Computed values

Crystal & Symmetry & measured & Functional & Remark & Result \\
\hline
NdAl3B4O12 & R32 & - & DD-r²SCANH & 4f levels left out & DD-r²SCANH direct–fundamental gap difference E_g,dir − E_g 0.11 eV \\
Mg2B24C & P-4n2 & - & r2SCAN & - & formation energy from the elements -0.2 eV per atom \\
rubidium hafnium iodide Rb2HfI6 & I4/m & - & r²SCAN+rVV10 & - & formation energy from the elements -1.4 eV per atom \\
cesium nickel arsenide Cs2Ni3As3 & P-6m2 & - & r²SCAN+rVV10 & - & largest intraband plasma frequency 4.48 eV; maximum-to-median ratio of the three principal plasma frequencies 6.4 \\
YMg & Fd-3m & - & r2SCAN & - & total magnetic moment per atom 0.0 μB per atom \\
Si3P2 & C2/m & - & r2SCAN & - & ρ_calc 2.29 g/cm3; energy relative to competing phases 46 meV atom⁻¹; cohesive energy 4.25 eV per atom \\
YBO3 & R-3c & - & HSE06 & - & calculated lowest direct bandgap 7.05 eV \\
CaCrO4 & I41/amd & - & r2SCAN & without LO-TO splitting & top zone-centre optical mode 944 cm⁻¹ \\
BiSeCl & C2/m & - & r²SCAN, of the electrons alone & - & linear birefringence 0.674; refractive index 2.562 \\
LiAlH4 & Cmmm & - & r2SCAN & - & total magnetic moment per atom 0.0 μB per atom \\
KAuPo & P4/nmm & - & HSE06 & - & calculated VBM–CBM gap 0.0 eV \\
L21 AlTiCu2 & - & - & r2SCAN & - & electron-phonon resistivity at 300 K 15 uOhm cm \\
scandium hafnium aluminum carbide ScHfAl3C4 & P63mc & - & r²SCAN, Reuss's bound at 300 K & - & r2SCAN Reuss-averaged bulk modulus at 300 K 181.1 GPa \\
La2NBr2F & Ibam & - & r2SCAN & - & ρ_calc 5.84 g/cm3; energy relative to competing phases -60 meV atom⁻¹; cohesive energy 5.45 eV per atom \\
TmB2C2 & I4/mcm & TmB2C2 (P4/mbm): volume = 9.86 Å³/atom (diffraction) & r2SCAN & - & mean atomic volume 10 Å^3/atom \\
Mg-Hg compound MgHg2 & I4/mmm & superconducting temperature = 4 K (tI6 (MoSi2)) & anisotropic Eliashberg theory in r²SCAN & - & anisotropic Eliashberg T_c (r2SCAN) 1.0 K \\